DFT results

According to r2SCAN+rVV10, B6 Er1 Ho1 Ta1 in P6mm has a volume per atom of 10.6 A^3/atom.
At the r2SCAN level, Tc2 Y1 in Fd-3m shows a volume per atom of 18.4 A^3/atom. In the lab, Tc2 Y1 (P63/mmc) shows a volume of 18.43 Å³/atom (diffraction).
According to r2SCAN, Hf6 N5 in C2/m has a volume per atom of 12.6 A^3/atom.
At the MS2 level, Y6Pt7Ag in R-3 shows a volume per atom of 20.3 A^3/atom.
According to r2SCAN+U, natrotantite (Na2Ta4O11) (no spin) has a volume per atom of 12.0 A^3/atom. Experimentally, Na2Ta4O11 (R-3c) has a volume of 11.92 Å³/atom (293 K, diffraction).
According to r2SCAN, As4 Ge1 Sn1 Zn2 in I-4 has a volume per atom of 23.9 A^3/atom.
At the r2SCAN level, As1 Ca1 Ni1 in Pnma shows a volume per atom of 17.6 A^3/atom.
At the PBEsol level, Bi1 In1 O3 in R3c shows a volume per atom of 14.3 A^3/atom. In the lab, Bi1 In1 O3 (Pna21) shows a volume of 13.99 Å³/atom (diffraction).
According to HSE06+D3, Br1 N71 W4 in P1 has a volume per atom of 16.0 A^3/atom.
At the r2SCAN+rVV10 level, Ta4Ni20Po3TeSe4 in Amm2 shows a volume per atom of 16.0 A^3/atom.
At the r2SCAN level, Co2 Fe1 Si3 in Pnma shows a volume per atom of 11.6 A^3/atom.
According to r2SCAN, L12 YAl3 has a volume per atom of 19.1 A^3/atom.